r²SCAN gives AgCuAl (P3m1) a cell parameter a of 2.813 Å, a lattice constant c of 6.462 Å, a ρ_calc of 7.440 g/cm3, an average nearest-neighbor distance ⟨d_NN⟩ of 2.611 Å, a distance from silver to the closest atom in its first coordination shell of 2.744 Å and a longest center-to-vertex distance in the Ag coordination polyhedron of 2.813 Å.

DFT-LDA predicts that Cs2 Pt3 S2 Se2 (Fmm2) (+1.5% strain applied along the [100] axis) (remark: doubtful) has a m_e* of 0.95 m_e.

HSE06@PBE gives Ge3 Hf2 O10 (C2/m) a theoretical direct band gap of 3.161 eV.

As measured, S1 Zn1 (hexagonal (C6v)) has an electron mass of 0.28 m_e (single crystal). GGA-PBE predicts that S1 Zn1 (R3m) has a m_e* of 0.17 m_e.

GGA-PBE predicts that C1 O6 Ti2 (C222) has an average volume per atom of 15 Å³/atom.

GLLB-SC predicts that wurtzite-derived MgGeN2 (+1% strain applied along the [010] axis) has a m_e* of 0.28 m_e.

GGA-PBE gives InBN2 (P3m1) a m_e* of 0.18 m_e.

r²SCAN predicts that pyrite-type HAlO2 (+0.8% strain applied along the [001] axis) has a m_e* of 0.38 m_e.

MACE-MPA-0 (machine-learned potential) gives Ga2 K1 Na1 Te4 (I422) (+1% strain applied along the [110] axis) an average volume per atom of 32 Å³/atom.

DFT-LDA predicts that Bi1 C2 Ta1 (P3m1) has an electronic DOS in a window of about ±0.2 eV centered on the Fermi energy of 0.355 states/eV per atom.

In the lab, Cd0.5Zn0.5S0.5Se0.5 (wurtzite, P63mc) shows a band gap of 2.43 eV (film, 300 K, optical transmission). HSE06@PBE predicts that Cd1 S1 Se1 Zn1 (R3m) has a theoretical energy gap of 1.9 eV.

r²SCAN+D3(BJ) predicts that Al3 O6 Y1 (R3) has an average volume per atom of 10 Å³/atom.